| formula | symmetry | case | functional | result | lab value |
|---|---|---|---|---|---|
| ordered GaP0.5Sb0.5 | R3m | - | r2SCAN | cell parameter a 4.097 Å; lattice constant c 20.15 Å; ρ 4.968 g/cm3; ⟨dNN⟩ 2.438 Å; shortest Sb–X distance (X in the first shell) 2.570 Å; first-shell Sb bond distance (max.) 2.649 Å | - |
| In5N3P2 | R-3m | - | r2SCAN | cell parameter a 3.496 Å; lattice constant c 44.37 Å; ρ 7.191 g/cm3; ⟨dNN⟩ 2.474 Å | - |
| YScAlN3 | P3m1 | +2.4% strain applied along the [1-100] axis | r2SCAN | cell parameter a 3.244 Å; lattice constant c 7.742 Å; ρ 4.858 g/cm3; ⟨dNN⟩ 2.204 Å; shortest N–X distance (X in the first shell) 2.124 Å; first-shell N bond distance (max.) 2.381 Å | - |
| Ba3FeNb2O9 | P-3m1 | - | PBEsol | cell parameter a 5.734 Å; lattice constant c 7.039 Å; ρ 6.610 g/cm3; ⟨dNN⟩ 2.160 Å | - |
| InGa5P3Sb3 | P3m1 | - | r2SCAN | cell parameter a 4.127 Å; lattice constant c 20.63 Å; ρ 5.030 g/cm3; ⟨dNN⟩ 2.492 Å; shortest Sb–X distance (X in the first shell) 2.580 Å; first-shell Sb bond distance (max.) 2.716 Å | - |
| GaAl2Sb3 | P3m1 | - | PBEsol | cell parameter a 4.350 Å; lattice constant c 10.66 Å; ρ 4.650 g/cm3; ⟨dNN⟩ 2.660 Å | - |
| PbO | Pnma | at 3 GPa | r2SCAN+rVV10 | cell parameter a 11.63 Å; lattice constant b 3.443 Å; lattice constant c 3.454 Å; ρ 10.72 g/cm3; ⟨dNN⟩ 2.215 Å; shortest O–X distance (X in the first shell) 2.215 Å | PbO (phase not stated) at ambient pressure: density 9.5 g/cm³ (given as specific gravity) |
| Mg2SnGeSe6 | R3 | - | r2SCAN | cell parameter a 6.700 Å; lattice constant c 18.19 Å; ρ 5.028 g/cm3; ⟨dNN⟩ 2.605 Å | - |
| Ca2Cu2AsBi | Amm2 | - | r2SCAN | cell parameter a 8.116 Å; lattice constant b 4.376 Å; lattice constant c 7.573 Å; ρ 6.065 g/cm3; ⟨dNN⟩ 2.740 Å; average bond length from Bi to its 3 closest atoms 2.525 Å | - |
| Ni2B | I4/mcm | under 6 GPa pressure | r2SCAN | cell parameter a 4.897 Å; lattice constant c 4.178 Å; ρ 8.497 g/cm3; ⟨dNN⟩ 2.096 Å; shortest Ni–X distance (X in the first shell) 2.100 Å; first-shell Ni bond distance (max.) 2.662 Å | Ni2B (I4/mcm) at ambient pressure: a = 4.977, c = 4.235 Å (powder XRD), density 7.9 g/cm³ (298 K) |
| Ac2SeSBr2 | P-4m2 | under biaxial strain of +1.5% in the (001) plane | r2SCAN | cell parameter a 5.275 Å; lattice constant c 7.348 Å; ρ 5.888 g/cm3; ⟨dNN⟩ 3.165 Å; shortest Br–X distance (X in the first shell) 3.402 Å; first-shell Br bond distance (max.) 3.730 Å | - |
| ordered Hf0.5Ti0.5Nb4 | Cmmm | under biaxial strain of +4.5% in the (010) plane | PBEsol | cell parameter a 4.854 Å; lattice constant b 21.92 Å; lattice constant c 3.414 Å; ρ 8.862 g/cm3; ⟨dNN⟩ 2.741 Å; shortest Nb–X distance (X in the first shell) 2.694 Å | - |